| compound | symmetry | case | theory | remark | theoretical band gap [eV] | experiment |
|---|---|---|---|---|---|---|
| Mg2SeI2 | P-3m1 | 2D form, 1 layer thick | PBEsol+D3(BJ) | - | 2.6 | - |
| Y2OsNiSi2Ge2 | Pm | - | DFT (PBEsol) | - | 0.0 | - |
| SnCd3Se4 | I-42m | - | CAM-B3LYP | - | 3.9 | - |
| TbNiSb2 | P4/nmm | - | HSE06 hybrid DFT | - | 0.0 | - |
| LaGa3Al(100) | I4mm | film thickness 11.2 Å | HSE06 hybrid DFT | - | 0.0 | - |
| Cd2ZnSe3 | - | thin film exposing the (110) face, ~8 Å thick ({21-30} of the parent hexagonal lattice), outermost Se replaced by Te | HSE12 | - | 2.9 | - |
| PdAgO2(100) | C2/m | film thickness 11.5 Å | MS0 | - | 0.4 | - |
| InTe | R-3m | sheet, 1 layer | HSEsol | - | 2.0 | InTe (P63/mmc): band gap 1.8 eV (film, 2 layers, scanning tunnelling spectroscopy) |
| LaIrSn3 | - | thin film exposing the (100) face, slab thickness of about 10 Å, indexed in the ordered cell, Sn atoms nearest the surface replaced with Ge | HSE06 hybrid DFT | - | 0.0 | - |
| La2PtN2(110) | I4/mmm | film thickness 10.5 Å | r2SCAN meta-GGA | doubtful: the gap is so narrow that the bands may be crossed or inverted | 0.1 | - |
| RaAs2O6(11-20) | P-31m | film thickness 9.9 Å | rMS-RPBEl | - | 3.6 | - |
| Sc4ZrAg5 | P4/mmm | (101) surface, 9.9 Å film | DFT (PBEsol) | - | 0.0 | - |